{"formula": "SbSeI", "sg": "Pnma", "case": "on the r2SCAN+rVV10 structure", "xc": "LC-ωPBE", "theoretical E_g [eV]": 6.18, "experiment": "band gap 1.61 eV (SbSI type)"}
{"formula": "1T-hafnium ditelluride", "sg": "#164", "xc": "vdW-DF3-opt2", "longitudinal wave velocity v_l [km s⁻¹]": 2.71, "transverse speed of sound [km s⁻¹]": 1.66, "Debye temperature θ_D [K]": 173}
{"formula": "CsCl-type TmCd", "sg": "#221", "xc": "PBEsol", "isotropic shear modulus [GPa]": 30.8, "E (polycrystalline average) [GPa]": 80.5, "ν (polycrystalline)": 0.306, "single-crystal elastic constant C11 [GPa]": 88.9, "single-crystal elastic constant C12 [GPa]": 59.1, "single-crystal elastic constant C13 [GPa]": 59.1}
{"formula": "antiferroelectric orthorhombic lead hafnate", "xc": "PBE+D3", "formation enthalpy [eV/atom]": -2.57}
{"formula": "half-Heusler ZrCoSb", "xc": "vdW-DF-cx", "longitudinal wave velocity v_l [km s⁻¹]": 5.62, "transverse speed of sound [km s⁻¹]": 3.19, "Debye temperature θ_D [K]": 399, "experiment": "longitudinal speed of sound 5.488 km/s (half-Heusler, ceramic), transverse speed of sound 3.123 km/s (polycrystal, 96% dense, ultrasonic pulse-echo), Debye temperature 392 K (polycrystal, from elastic constants, from speeds of sound)"}
{"formula": "Ir (iridium)", "xc": "PBEsol", "bulk modulus B [GPa]": 389, "experiment": "bulk modulus 358 GPa (298 K)"}
{"formula": "Ni2NbAl", "sg": "Fm-3m", "xc": "revTPSS", "average volume per atom [Å³/atom]": 13.0}
{"formula": "orthorhombic BaZnF4 (barium zinc fluoride)", "sg": "#36", "xc": "PBE+D3", "isotropic shear modulus [GPa]": 23.6, "E (polycrystalline average) [GPa]": 62.3, "ν (polycrystalline)": 0.320, "single-crystal elastic constant C11 [GPa]": 126, "single-crystal elastic constant C12 [GPa]": 43.1, "single-crystal elastic constant C13 [GPa]": 62.2}